Simulation summary

| Compound | Space group | System | measured | Theory | Remark | Result |
|---|---|---|---|---|---|---|
| CuZnO2 | No. 156 | - | - | SevenNet-l3i5 (machine-learned potential) | - | θ_D^el 242.4 K |
| TiSi | No. 65 | - | - | LDA | - | average volume per atom 13.8 Å3/atom |
| PtS2 | - | ultrathin sheet, fixed PtSe2 cell | - | PBE | - | mean nearest-neighbour (NN) spacing 2.442 Å; separation of the outermost nuclei along the surface normal 2.265 Å; average distance from the S site to its 3 nearest neighbors 2.442 Å |
| Fe5Pt2Ni3 | No. 123 | biaxial ε_∥ = +1%, (001) plane | - | PBEsol | - | lattice parameter along the a axis 2.618 Å; unit-cell parameter c 17.54 Å; ρ 11.68 g/cm3; mean nearest-neighbour (NN) spacing 2.522 Å; shortest Pt nearest-neighbour distance 2.618 Å; maximum distance from Pt to its first-shell neighbors 2.654 Å |
| LiBF4 | No. 215 | - | LiBF4 (P3121): formation enthalpy -1839 kJ/mol (298 K, reaction calorimetry) | rSCAN | - | formation energy -3.14 eV/atom |
| ScCu2AlO4 | No. 12 | - | - | WC | doubtful: it includes the strain energy of another functional's geometry | formation energy -2.21 eV/atom |
| tetragonal CsAuI3 | I4/mmm | -2.4% biaxial strain in the (100) plane | unstrained CsAuI3 (distorted perovskite, I4/mmm): optical gap 1.31 eV (optical reflectivity) | HSE06@PBE | - | calculated VBM–CBM gap 1.02 eV |
| TiN | No. 225 | fixed ZrN cell | unstrained TiN (NaCl type, Fm-3m): Young's modulus 390 GPa; unstrained TiN (cubic, Fm-3m): shear modulus 192 GPa | LDA | - | density of states N(E) averaged over approximately E_F ± 0.2 eV 0.568 states/eV per atom; mean magnitude of the group velocity on the Fermi surface 5.589 10⁵ m/s; G_VRH 91.08 GPa; Hill-averaged Young's modulus 205.0 GPa; c11 162.0 GPa; c12 55.90 GPa |